Computed values

We ran PET-OMat-S (machine-learned potential) on CaRu2GeAs [I4mm] and found that its G<sub>H</sub> is 57.17 GPa, its VRH-averaged elastic modulus E is 144.7 GPa, its elastic stiffness coefficient c<sub>11</sub> is 210.6 GPa, its elastic stiffness coefficient c<sub>12</sub> is 73.86 GPa, its elastic stiffness coefficient c<sub>13</sub> is 59.82 GPa and its elastic stiffness coefficient c<sub>33</sub> is 138.9 GPa.

We ran GGA-PBEsol on tetragonal KLiS [P4/nmm] and found that its G<sub>H</sub> is 19.12 GPa, its VRH-averaged elastic modulus E is 47.45 GPa, its elastic stiffness coefficient c<sub>11</sub> is 61.87 GPa, its elastic stiffness coefficient c<sub>12</sub> is 12.30 GPa, its elastic stiffness coefficient c<sub>13</sub> is 20.37 GPa and its elastic stiffness coefficient c<sub>33</sub> is 45.82 GPa.

When cubic Na<sub>8</sub>OSe<sub>3</sub> [Pm-3m] is calculated with GGA-PBEsol, the G<sub>H</sub> is 13.48 GPa, the VRH-averaged elastic modulus E is 34.80 GPa, the highest phonon frequency at q = 0 for the cell used in the calculation is 256.0 cm^-1, the Hill-averaged Poisson ratio is 0.291, the longitudinal sound speed in the polycrystalline material is 4.150 km s⁻¹ and the polycrystalline shear wave velocity is 2.253 km s⁻¹.

We ran PET-OMat-S (machine-learned potential) on orthorhombic Ba<sub>2</sub>Cu<sub>3</sub>P [Pmm2] and found that its G<sub>H</sub> is 20.92 GPa, its VRH-averaged elastic modulus E is 54.26 GPa, its Hill-averaged Poisson ratio is 0.297, its longitudinal sound speed in the polycrystalline material is 3.595 km s⁻¹, its polycrystalline shear wave velocity is 1.932 km s⁻¹ and its θ<sub>D</sub> from the mean sound velocity is 221.1 K.

We ran PET-OMat-S+D3(BJ) (machine-learned potential) on monoclinic La<sub>4</sub>N<sub>2</sub>O<sub>3</sub> [C2/m] and found that its G<sub>H</sub> is 35.18 GPa, its VRH-averaged elastic modulus E is 93.14 GPa, its Hill-averaged Poisson ratio is 0.324, its longitudinal sound speed in the polycrystalline material is 4.689 km s⁻¹, its polycrystalline shear wave velocity is 2.394 km s⁻¹ and its θ<sub>D</sub> from the mean sound velocity is 299.3 K.

We ran PET-OMAD-S (machine-learned potential) on rhombohedral GeTe and found that its G<sub>H</sub> is 26.66 GPa, its VRH-averaged elastic modulus E is 65.39 GPa, its elastic stiffness coefficient c<sub>11</sub> is 87.02 GPa, its elastic stiffness coefficient c<sub>12</sub> is 20.18 GPa, its elastic stiffness coefficient c<sub>13</sub> is 27.89 GPa and its elastic stiffness coefficient c<sub>33</sub> is 45.76 GPa. In the lab, it shows a shear modulus of 20 GPa (resonant ultrasound spectroscopy at room temperature) and a Young's modulus of 58.5 GPa (rhombohedral, ceramic, 300 K, derived from ultrasonic sound velocities).

When orthorhombic ordered In<sub>0.2</sub>Al<sub>0.8</sub>P<sub>0.6</sub>As<sub>0.4</sub> [Imm2] is calculated with GFN1-xTB (tight binding), the G<sub>H</sub> is 29.95 GPa, the VRH-averaged elastic modulus E is 78.15 GPa, the Hill-averaged Poisson ratio is 0.305, the Vickers hardness (empirical model) is 4.522 GPa, the longitudinal sound speed in the polycrystalline material is 5.544 km s⁻¹ and the polycrystalline shear wave velocity is 2.938 km s⁻¹.

We ran PET-OMat-S (machine-learned potential) on Ba4Mg2PdAuSn4 [Imm2] and found that its G<sub>H</sub> is 14.50 GPa, its VRH-averaged elastic modulus E is 37.82 GPa, its Hill-averaged Poisson ratio is 0.304, its longitudinal sound speed in the polycrystalline material is 3.024 km s⁻¹, its polycrystalline shear wave velocity is 1.605 km s⁻¹ and its θ<sub>D</sub> from the mean sound velocity is 165.1 K.